Calculated properties

At the GGA-PBE level, fresnoite-type Sr2TiSi2O8 shows a volume per atom of 14.2 Å^3/atom. In experiments on it, the volume is 13.38 Å³/atom (293 K, diffraction).
According to MACE-MPA-0 (machine-learned potential), 21R-SiC (under uniaxial strain of -0.5% in the [0001] direction) has a volume per atom of 10.5 Å^3/atom. Measurements on unstrained SiC (P3m1) find a volume of 10.34 Å³/atom (diffraction).
According to PBE+D3(BJ), trigonal Te (space group P3121) (+2% uniaxial strain along [1-100]) has a volume per atom of 32.3 Å^3/atom. In the lab, unstrained Te (P3221) shows a volume of 33.77 Å³/atom (diffraction).
At the vdW-DF-cx level, Cu2CN2 (space group I4/mmm, no. 139) ((100) biaxial strain, ε = -0.75%) shows a volume per atom of 12.1 Å^3/atom.
At the EAM (force field) level, Ni3Au (space group Imm2, no. 44) ((010) biaxial strain, ε = +1%) shows a volume per atom of 12.7 Å^3/atom.
At the GGA-PBE level, Ba2ZrPbO6 (space group Fm-3m) (-1% biaxial strain in the (001) plane) shows a volume per atom of 15.5 Å^3/atom.
According to GGA-PBEsol, K2TaNbO6 (space group Pm, no. 6) has a volume per atom of 12.7 Å^3/atom.
According to r²SCAN, ScPb2TaO6 (space group Amm2, no. 38) has a volume per atom of 13.8 Å^3/atom.
At the r²SCAN level, zinc-blende SiGe (space group F-43m) shows a volume per atom of 21.3 Å^3/atom.
At the GGA-PBEsol level, Mg5HgO6 (space group Cmmm, no. 65) shows a volume per atom of 10.5 Å^3/atom.
At the GGA-PBE level, NiCu3TlAs10 (space group R3m, no. 160) shows a volume per atom of 22.9 Å^3/atom.
At the AM05 level, TiCu (space group P-6m2, no. 187) shows a volume per atom of 13.7 Å^3/atom. In experiments on TiCu (P4/mmm), the volume is 14.08 Å³/atom (diffraction).